Calculated properties

| compound | symmetry | case | lab value | method | remark | result |
|---|---|---|---|---|---|---|
| Cu2InGaSe4 | I-42m | - | - | r2SCAN meta-GGA | - | unit cell dimension a 5.708 Å; cell parameter along the c axis 11.36 Å; calculated density 5.632 g/cm3; average nearest-neighbor distance ⟨dNN⟩ 2.441 Å |
| PtS | P42/m | +1.5% biaxial strain in the (001) plane, other dimensions held | unstrained PtS (P42/mmc): band gap 0.64 eV (thermal gap) | HSE06 hybrid DFT | - | computed E_gap 1.24 eV |
| body-centered cubic Na | - | (111) plane strained biaxially by -2.25%, remaining dimensions unchanged | - | MACE-MPA-0 (machine-learned potential) | - | strain energy Es 2.240 meV per atom; mean in-plane stress σ∥ (positive = tensile) -0.458 GPa |
| K2HgBrCl3 | Cm | - | - | r2SCAN meta-GGA | - | average volume per atom 30.2 Å^3/atom |
| AgCuIn2SSeTe2 | P1, triclinic | - | - | GGA-PBEsol | - | E_form -0.30 eV per atom |
| AsK2NbO6 | Fm-3m, cubic | - | - | PET-OMAD-S (machine-learned potential) | - | bulk modulus B0 176 GPa |
| ordered BiTeI0.75Cl0.25 | Cm, monoclinic | - | - | SCAN0 | - | computed lowest direct band-gap energy E_dir 2.297 eV |
| Br2HK | R-3m, rhombohedral | - | - | optPBE-vdW | - | reciprocal of the direction-averaged inverse hole effective mass 1.424 mₑ; elastic stiffness constant C11 10.66 GPa; elastic stiffness constant C12 8.70 GPa; elastic stiffness constant C13 10.85 GPa; elastic stiffness constant C33 25.36 GPa |
| Ga2GeN4Zn | I-42m, tetragonal | - | Ga2GeN4Zn (alloy, P63mc): band gap 3.02 eV | DFT-LDA | - | computed lowest direct band-gap energy E_dir 1.795 eV |
| Ta2Sn | I4/mmm | - | - | GGA-PBEsol | - | E_form -0.06 eV per atom |
| Ti2MoC2Si | P63mc | - | - | PET-OMAD-S (machine-learned potential) | without LO-TO splitting | highest Γ-point phonon frequency 661 cm^-1 |
| Cu3Au-type Pt3Sn | - | (001) plane strained biaxially by +2%, remaining dimensions unchanged | - | GGA-PBEsol | without LO-TO splitting | highest Γ-point phonon frequency 159 cm^-1 |
| Bi3SbTi4Zr4 | Amm2, orthorhombic | - | - | HSEsol | - | computed E_gap 0.00 eV |
| CaAl2O4 | P21/m | +1.2% uniaxial strain along [100] | - | r2SCAN meta-GGA | - | static dielectric constant κ 10.1 |
| SrCd4Se2S3 | Immm | - | - | evGW0@PBEsol | - | computed E_gap 1.01 eV |
| Cr4NbTi | F-43m, cubic | - | - | RPA@r2SCAN | - | E_form -0.10 eV per atom |